Simulation summary

CoRuCl6 in R3 | r²SCAN+U+rVV10 | V/N: 22.7 Å³/atom
FeNiSi₂ in R3, No. 146 | r2SCAN | B0: 223 GPa
Ni₂PdBr₆ in P-31m, No. 162 | r²SCAN+rVV10 | formation energy: -0.57 eV per atom
NbBr₄ in C2/m, No. 12 | r2SCAN | calculated density: 4.43 g/cm^3 | formation energy with respect to competing phases: -11 meV/atom | cohesive energy per atom: 3.42 eV per atom [expt.: NbBr4 (phase not stated): density = 4.72 g/cm³]
CaCd₂Si₂ in I4/mmm, No. 139 | r2SCAN | calculated density: 4.95 g/cm^3 | formation energy with respect to competing phases: 91 meV/atom | cohesive energy per atom: 2.89 eV per atom | density of states at the Fermi level: 0.34 per eV per atom
Sr₂CrOsO₆ in I4/m, No. 87 | r2SCAN | magnetic moment: 0.00 Bohr magnetons per atom [expt.: Sr2CrOsO6 (R-3): saturation moment per atom = 0.022 μB (polycrystal, 4.5 K, vibrating-sample magnetometry up to 35 T)]
monoclinic La₂CoMnO₆ | r²SCAN+U | maximum magnetic moment on an individual atom: 2.76 μ_B | magnetic polarization J: 0.59 T | lowest energy among non-FM spin configurations, referenced to FM: 25 meV per magnetic atom [expt.: saturation moment per atom = 0.568 μB (powder, 5 K, vibrating-sample magnetometry at 5 T)]
Ba₄Fe₃O₇ in Imm2, No. 44 | r²SCAN+U | V/N: 16.4 Å³/atom
TlFeO2 in R3 | r²SCAN+U | maximum magnetic moment on an individual atom: 3.72 μ_B | magnetic polarization J: 0.00 T | lowest energy among non-FM spin configurations, referenced to FM: -262 meV per magnetic atom
RbScSiO₄ in P6₃, No. 173 | r2SCAN | formation energy: -3.10 eV per atom
ThRuIrAs₂ in P4/nmm, No. 129 | r2SCAN | theoretical bandgap energy: 0.00 eV
NiF₂ in R-3m, No. 166 | PBE | magnetic moment: 0.67 Bohr magnetons per atom